Simulation summary

[DFT-PBEsol] pyrite iron(II) disulfide [No. 205]: νH = 0.175, polycrystalline P-wave velocity = 8.554 km/s, polycrystalline shear wave velocity = 5.369 km/s, Debye temperature from elastic constants = 756.2 K; vs lab value: Poisson's ratio 0.137 (pyrite), longitudinal speed of sound 8.1 km/s (pyrite), transverse speed of sound 5.18 km/s (pyrite), Debye temperature 637 K (calorimetric, near 0 K, from T^3 law)
[DFT-PBEsol] ordered Zr₀.₂₅Hf₀.₇₅N [No. 221]: νH = 0.255, polycrystalline P-wave velocity = 6.381 km/s, polycrystalline shear wave velocity = 3.659 km/s, Debye temperature from elastic constants = 536.0 K
[DFT-PBE] tungsten (W): νH = 0.300, polycrystalline P-wave velocity = 5.142 km/s, polycrystalline shear wave velocity = 2.748 km/s, Debye temperature from elastic constants = 363.1 K; vs lab value: Poisson's ratio 0.28 (wire), longitudinal speed of sound 5.32 km/s (bcc), transverse speed of sound 2.86 km/s (298 K), Debye temperature 400 K (compiled low-temperature limit)
[DFT-PBEsol] vacancy-ordered double perovskite rubidium hexachloroplatinate(IV), fixed Cs₂PtCl₆ cell: νH = 0.206, polycrystalline P-wave velocity = 1.941 km/s, polycrystalline shear wave velocity = 1.181 km/s, Debye temperature from elastic constants = 125.8 K
[DFT-PBEsol] rock-salt strontium sulphide [No. 225], (001) in-plane biaxial strain of +1.5%: νH = 0.220, polycrystalline P-wave velocity = 5.007 km/s, polycrystalline shear wave velocity = 3.002 km/s, Debye temperature from elastic constants = 328.5 K
[DFT-PBEsol] antifluorite lithium telluride, under 3 GPa pressure: νH = 0.273, polycrystalline P-wave velocity = 4.146 km/s, polycrystalline shear wave velocity = 2.318 km/s, Debye temperature from elastic constants = 281.3 K
[DFT (r2SCAN)] B2 cesium bromide: νH = 0.247, polycrystalline P-wave velocity = 2.546 km/s, polycrystalline shear wave velocity = 1.475 km/s, Debye temperature from elastic constants = 142.0 K; vs lab value: Poisson's ratio 0.26 (cubic, polycrystal, 293 K), longitudinal speed of sound 2.478 km/s (CsCl type, single crystal, 298 K, Hill average of single-crystal constants, ultrasonic pulse), transverse speed of sound 1.393 km/s (CsCl structure, polycrystal, derived from elastic constants and density, VRH average), Debye temperature 151 K (CsCl type, 298 K)
[DFT-PBE] B2 IrAl [Pm-3m], at 2.5 GPa: νH = 0.328, polycrystalline P-wave velocity = 5.228 km/s, polycrystalline shear wave velocity = 2.647 km/s, Debye temperature from elastic constants = 370.2 K
[DFT-PBEsol] cubic BaCl2 [Fm-3m]: νH = 0.330, polycrystalline P-wave velocity = 3.756 km/s, polycrystalline shear wave velocity = 1.893 km/s, Debye temperature from elastic constants = 199.7 K
[DFT-PBE] cubic calcium fluoride, under 16 GPa pressure: νH = 0.345, polycrystalline P-wave velocity = 7.705 km/s, polycrystalline shear wave velocity = 3.744 km/s, Debye temperature from elastic constants = 545.8 K; vs lab value: CaF2 (Fm-3m) at ambient pressure: Poisson's ratio 0.28 (polycrystal, hot forged), longitudinal speed of sound 6.679 km/s (295.5 K, Hill average of single-crystal constants), transverse speed of sound 3.64 km/s (isotropic average); CaF2 (fluorite, Fm-3m) at ambient pressure: Debye temperature 479 K (calorimetric)
[DFT-PBEsol] V3Co [Pm-3n]: νH = 0.281, polycrystalline P-wave velocity = 7.318 km/s, polycrystalline shear wave velocity = 4.036 km/s, Debye temperature from elastic constants = 583.4 K
[DFT-PBEsol] magnesium telluride (MgTe) [No. 216]: νH = 0.355, polycrystalline P-wave velocity = 3.704 km/s, polycrystalline shear wave velocity = 1.757 km/s, Debye temperature from elastic constants = 182.8 K
[DFT (r2SCAN)] TaW3 [Cmmm]: νH = 0.306, polycrystalline P-wave velocity = 4.963 km/s, polycrystalline shear wave velocity = 2.623 km/s, Debye temperature from elastic constants = 344.0 K
[DFT-PBEsol] AlSb [F-43m]: νH = 0.273, polycrystalline P-wave velocity = 4.683 km/s, polycrystalline shear wave velocity = 2.615 km/s, Debye temperature from elastic constants = 281.0 K; vs lab value: Poisson's ratio 0.268 (isotropic average of measured elastic constants), longitudinal speed of sound 4.85 km/s (298 K), transverse speed of sound 2.84 km/s, Debye temperature 292 K (zincblende, 300 K)
[DFT-PBEsol] half-Heusler LiMgP [F-43m]: νH = 0.193, polycrystalline P-wave velocity = 7.659 km/s, polycrystalline shear wave velocity = 4.722 km/s, Debye temperature from elastic constants = 595.0 K
[DFT-PBEsol] MgO [Fm-3m]: νH = 0.185, polycrystalline P-wave velocity = 9.548 km/s, polycrystalline shear wave velocity = 5.936 km/s, Debye temperature from elastic constants = 925.1 K; vs lab value: Poisson's ratio 0.185 (isotropic average of measured elastic constants), longitudinal speed of sound 9.7 km/s (periclase, 298 K, isotropic aggregate (VRH)), transverse speed of sound 5.9974 km/s, Debye temperature 946 K (periclase, single crystal)